trigonal FePtNi (#156), at a (0001) biaxial strain of -1% by PBE => a-axis lattice constant 2.647 Å, cell length c 6.408 Å
(10-10) hexagonal zirconium nitride surface (#194), 11.0-Å-thick slab by revPBE => computed bandgap energy 0.00 eV [experiment: bulk ZrN (Fm-3m): band gap = 0 eV (a metal, no gap)]
cubic Sc4Ir7Si6 (#229), Hf_{Sc}, on 1 of 8 sublattice sites by r2SCAN+D3(BJ)-ATM+SOC (remark: doubtful: it includes the strain energy of another functional's geometry) => substitutional energy 0.19 eV
Sc2S3 (C2/m), (010) surface, 10.9 Å film by PBEsol => surface energy 0.58 J m⁻²